First-principles data

| Crystal | Symmetry | Case | Functional | Result | expt. |
|---|---|---|---|---|---|
| FeCr₂S₄ | I4₁/amd, no. 141 | - | rev-vdW-DF2 | density of states within about 0.4 eV of the Fermi level 0.517 states/eV per atom; spin polarisation near the Fermi level 75.33 %; largest spin moment on one atom 2.771 μB | FeCr2S4 (Fd-3m): ordered moment 4.2 μB (powder, for Fe, neutron diffraction) |
| Mg₂ZnO₃ | P-3m1, no. 164 | (10-10) surface plane, t_film = 10.4 Å | TPSS | ionization potential 3.87 eV | - |
| Al3NP2 | P3m1 | (11-20) surface, 3.6 Å film | DFT-PBEsol | mean distance to the nearest neighbour 2.071 Å; distance between the film's outermost nuclei 2.592 Å; shortest distance between two atoms 1.804 Å | - |
| baddeleyite TiO₂ | - | (001) surface plane, t_film = 7.4 Å | DFT-PBEsol | surface energy 0.88 J/m2 | TiO2 (rutile, P42/mnm): mean surface energy 2.2 J/m² (anhydrous surface) |